## Hf5Se7Te3 (Cm)
HISS+SOC results
calculated largest spacing between adjacent energy levels near the Fermi level: 0.339 eV
calculated energy of the lowest unoccupied state relative to the highest occupied state: 0.339 eV

## monoclinic IrO5Ti2 (C2/m), (001) surface, 9.7 Å film
HSE06 results
net spin moment: 0.12 μB/atom

## hexagonal ordered InSe0.5S0.5 (P6_3mc)
LDA results
remark: doubtful: it includes the strain energy of another functional's geometry
E_form: -0.55 eV atom⁻¹

## hexagonal Al3Ni2Sc (P6_3/mmc)
HSE06 results
electronic density of states near the Fermi level (within about 0.4 eV): 0.294 states/eV per atom

## orthorhombic Ba2In3Pd4Zn (C222), neutral Ba vacancy, 30-atom cell
HSE06 results
electronic density of states near the Fermi level (within about 0.4 eV): 0.409 states/eV per atom

## tetragonal AgBiSn (I4mm)
BLYP results
electronic density of states near the Fermi level (within about 0.2 eV): 0.476 states/eV per atom

## tetragonal CaN2Si (I-42d), (110) surface, 3.7 Å film
PBEsol results
specific surface energy: 1.60 J m-2

## tetragonal Bi2OS2 (P4/nmm), P substituting for S (1-fold site), 12.5% P
LDA results
calculated largest spacing between adjacent energy levels near the Fermi level: 0.594 eV
calculated energy of the lowest unoccupied state relative to the highest occupied state: 0.000 eV
expt.: Bi2OS2 (P4/nmm): optical gap = 0.99 eV (from a Tauc plot that assumes a direct transition, at an unstated temperature, by diffuse reflectance, on a powder)

## tetragonal MnN2Ni (I-42d), (110) surface, 7.5 Å film
PBEsol results
specific surface energy: 1.48 J m-2

## tetragonal AgInMg14 (P4/mmm), neutral Mg vacancy (site 2 of 5), 32-atom cell, from the pure elements
optPBE-vdW results
defect formation energy: 0.83 eV

## Ni9AlGe2 (P4/mmm), neutral Al vacancy, 48-atom cell, from the pure elements
r2SCAN results
defect formation energy: 3.73 eV

## Zr4I4BrCl3 (P1)
PET-OMat-S+D3(BJ) (machine-learned potential) results
E_form: -1.50 eV atom⁻¹

## rhombohedral Ag3Cu2 (R-3m), Pt substituting for Ag (next to 12 Ag), 1 in 21
r2SCAN+rVV10+SOC results
remark: doubtful: it includes the strain energy of another functional's geometry
substitution energy E_sub: -0.15 eV

## orthorhombic GeHfPt (Pnma), (001) surface, 19.1 Å film
PBEsol results
specific surface energy: 2.27 J m-2

## CrNiP (P-62m)
HSE06 results
electronic density of states near the Fermi level (within about 0.4 eV): 0.172 states/eV per atom
electron spin polarization in an energy window around EF: 24.99 %
largest single-site spin moment (m_max): 3.305 μ_B

## orthorhombic ordered In0.5Ga0.5Sb (Pmc2_1), (110) surface, 7.7 Å film
SevenNet-l3i5+D3(BJ) (machine-learned potential) results
specific surface energy: 0.50 J m-2

## double perovskite GeLa2MgO6, Al substituting for Ge, 1 in 4
DD-RSH-CAM results
calculated energy of the lowest unoccupied state relative to the highest occupied state: 0.000 eV
cell spin magnetic moment: 1 μ_B
largest single-site spin moment (m_max): 0.103 μ_B

## hexagonal AlAsCaO (P6_3mc)
r2SCAN+D3(BJ) results
E_form: -2.10 eV atom⁻¹

## cubic Rh7Ta (Fm-3m), Ru substituting for Rh (next to 12 Rh), 1 in 28
r2SCAN results
lattice parameter a: 7.667 Å
average distance from the impurity site to the 12 nearest atoms: 2.695 Å
atomic volume change ΔΩ/Ω0: -0.079 %

## theta-NTa (P-6m2), Re substituting for Ta, 1 in 18
HSE06 results
substitution energy E_sub: 4.04 eV

## alpha-C3Mg2, (100) surface, 15.8 Å film
r2SCAN results
electron affinity χ: 3.24 eV

## Zr2Ge (I4/mmm), (100) surface, 5.8 Å film
r2SCAN results
electronic density of states near the Fermi level (within about 0.2 eV): 1.103 states/eV per atom

## triclinic P4Sr (P-1)
r2SCAN results
calculated largest spacing between adjacent energy levels near the Fermi level: 0.430 eV
calculated energy of the lowest unoccupied state relative to the highest occupied state: 0.430 eV

## NTi2Zn MAX phase, Au substituting for Ti, 1 in 16
SOGGA11 results
remark: doubtful: it includes the strain energy of another functional's geometry
substitution energy E_sub: 2.66 eV

## tetragonal HfIrRhSn (I-4m2)
PBEsol results
C44: 78.20 GPa
Hill-averaged Poisson ratio: 0.337

## cubic AuNiSb (F-43m)
PBEsol results
electronic density of states near the Fermi level (within about 0.4 eV): 0.551 states/eV per atom

## monoclinic AgAu4In (C2)
r2SCAN results
electronic density of states near the Fermi level (within about 0.4 eV): 0.290 states/eV per atom
mixing enthalpy with respect to R32 Ag5In and R32 Au5In: -36.63 meV per atom

## Pt3S2Se4, nanosheet
r2SCAN results
IP: 6.02 eV

## tetragonal Al2Zr3 (P4_2/mnm), (100) surface, 7.6 Å film
r2SCAN results
electronic density of states near the Fermi level (within about 0.2 eV): 1.176 states/eV per atom

## InBi (P-6m2), (11-20) surface, 15.4 Å film
HSE06 results
remark: doubtful: it includes the strain energy of another functional's geometry
specific surface energy: 0.21 J m-2

## PuOsB2 (Pnma), W substituting for Pu, 1 in 8
rVV10 results
electronic density of states near the Fermi level (within about 0.4 eV): 1.142 states/eV per atom
electron spin polarization in an energy window around EF: 69.98 %
cell spin magnetic moment: 29.78 μ_B
largest single-site spin moment (m_max): 4.055 μ_B

## orthorhombic InK2NaSb2 (Cmce), neutral Sb vacancy (9-fold site), 24-atom cell
HSE06 results
calculated largest spacing between adjacent energy levels near the Fermi level: 0.396 eV
calculated energy of the lowest unoccupied state relative to the highest occupied state: 0.279 eV
cell spin magnetic moment: 1 μ_B
largest single-site spin moment (m_max): 0.104 μ_B